When CaF2 (Fm-3m) (on the r2SCAN structure) is calculated with r2SCAN with independent particles and HSE06's gap, the electronic permittivity is 2.14. As measured, CaF2 (Fm-3m) has an electronic permittivity of 2.06 (fluorite, above 10^12 Hz).
When BaLa2ZnO5 (I4/mcm) is calculated with r2SCANh, the electronic permittivity is 4.22.
When Ag2Mo2O7 (P-1) is calculated with r2SCANh, the electronic permittivity is 4.83.
We ran HSE06 on Na2W2O7 (Cmce) and found that its electronic permittivity is 2.91.
We ran PBE+D3 on barium diazide (P2<sub>1</sub>/m, no. 11) and found that its electronic permittivity is 3.05.
When terbium orthoferrite (Pnma, no. 62) is calculated with HSE06, the electronic permittivity is 5.00. Experimentally, it has an electronic permittivity of 4.79 (orthorhombic perovskite, single crystal, along b, 300 K, infrared reflectivity fit).
When 3R-copper aluminum dioxide is calculated with HSEsol, the electronic permittivity is 4.64. As measured, CuAlO2 (R-3m) has an electronic permittivity of 3.6 (single crystal, along c, refractive index from interference fringes).
When huanzalaite (magnesium wolframate) (r²SCAN-relaxed geometry) is calculated with r2SCAN with independent particles and HSE06's gap, the electronic permittivity is 4.40.